Simulation summary

Crystal & Symmetry & Theory & Remark & Average volume per atom [Å³/atom] & expt. \\
\hline
Ag3CuGe2S6 & P1 & DFT (r2SCAN) & - & 21.1 & - \\
Ti5ZrHfSc & Amm2 & MACE-MPA-0 (machine-learned potential) & - & 19.2 & - \\
Mg2KRbSb2 & P4mm & WC & - & 32.7 & - \\
CrRb3F6 & Fm-3m & DFT (PBEsol) & - & 18.2 & - \\
HfTi2Si2 & P4/mbm & DFT (r2SCAN) & - & 16.0 & - \\
Pd2Pt2SiGe & Imma & DFT (PBEsol) & - & 15.2 & - \\
Al8As3PSb4 & C2 & DFT (r2SCAN) & - & 25.6 & - \\
CsZnInP2 & C2/m & DFT (PBEsol) & - & 27.5 & - \\
AlNiCoTa & F-43m & SevenNet-l3i5 (machine-learned potential) & - & 13.2 & - \\
PdCuAgAu5 & C2/c & DFT (r2SCAN) & - & 16.5 & - \\
Pd6Cu2Co & Immm & EAM (force field) & - & 13.8 & - \\
AgCu2AsSe2S2 & Fmm2 & MACE-MPA-0 (machine-learned potential) & - & 21.7 & - \\
NbC & P-6m2 & DFT (PBEsol) & - & 11.3 & NbC (Fm-3m): volume 11.16 Å³/atom (diffraction) \\
Sn2LaKO6 & I-42m & MACE-MPA-0 (machine-learned potential) & - & 13.6 & - \\
Ca2Cs2H2Cl3F & Fmmm & DFT (r2SCAN) & - & 25.5 & - \\
Ge3Sn4Si & I-42m & SevenNet-l3i5 (machine-learned potential) & - & 28.3 & - \\
YAl & Pm-3m & DFT (r2SCAN) & - & 23.4 & - \\
CoFeLaB2 & I-4m2 & MACE-MPA-0 (machine-learned potential) & - & 13.2 & - \\
AuIn & Pm-3m & DFT (PBEsol) & - & 20.1 & - \\
Al4Co6MoTi & I4/mmm & PET-OMat-S (machine-learned potential) & - & 12.1 & - \\
TlHgRbCl6 & P312 & DFT (PBEsol) & - & 32.2 & - \\
MgCs2I4 & I4/mmm & r2SCAN+rVV10 & - & 45.1 & - \\
TaHoBa2O6 & Fm-3m & PET-OMat-S (machine-learned potential) & - & 15.4 & - \\
Sn2MnMg3Br18 & P-1 & DFT (PBEsol) & doubtful: it relaxed to a cell whose proportions differ from the given one's by over 8% & 27.1 & - \\
Rb2KCs3S6 & Imm2 & PBEsol+D3(BJ) & - & 35.3 & - \\
In2La6N & Fm-3m & DFT (r2SCAN) & - & 30.4 & - \\
In4AlGaF12 & C2/m & PET-MAD-S 1.6 (machine-learned potential) & - & 14.1 & - \\
Cu2LaP2 & Fmmm & DFT (r2SCAN) & - & 17.1 & - \\
BaGeP2 & I-42d & DFT (PBEsol) & - & 25.0 & - \\
AlNi4Fe3 & I4/mmm & DFT (r2SCAN) & - & 11.4 & - \\
SnAuGd & P6_3mc & MACE-MPA-0 (machine-learned potential) & - & 24.3 & - \\
Al3Ag4 & I4/mmm & DFT (r2SCAN) & - & 16.5 & - \\